Computed values

Within rev-vdW-DF2, YRhAuCd (space group No. 47) is found to have a volume per atom of 19 Å^3/atom. Nb4Rh4Ga2BiSb (space group I-4) was studied in r²SCAN+rVV10, where its volume per atom equals 19 Å^3/atom. Within r²SCAN, RbPBr6 (space group No. 12) (+3% biaxial strain in the (001) plane) is found to have a volume per atom of 36 Å^3/atom. Al2In (space group No. 12) was studied in PET-OMat-S (machine-learned potential), where its volume per atom equals 21 Å^3/atom. stannite-type Cu2ZnSiSe4 was studied in LDA, where its volume per atom equals 20 Å^3/atom. Within HSE06, Lu2AgO2 (space group No. 139) is found to have a volume per atom of 17 Å^3/atom. Within rVV10, RuAlCl6 (space group R-3m) (remark: not the ground state) is found to have a volume per atom of 30 Å^3/atom. Measurements on MoP (P-6m2) find a volume of 14.35 Å³/atom (diffraction). WC-type MoP was studied in rVV10, where its volume per atom equals 15 Å^3/atom. Within PET-OMat-S (machine-learned potential), HfZrGe2O8 (space group No. 119) (-3% biaxial strain in the (100) plane) is found to have a volume per atom of 11 Å^3/atom. When CaSnO3 (Pm-3m) is measured, the volume is 10.97 Å³/atom (diffraction). Within LDA, cubic perovskite CaSnO3 (space group Pm-3m) is found to have a volume per atom of 13 Å^3/atom. ScAsSe3 (space group P21/m) was studied in PBEsol, where its volume per atom equals 24 Å^3/atom. Within PET-OMat-S (machine-learned potential), Ti4N (space group No. 221) is found to have a volume per atom of 14 Å^3/atom.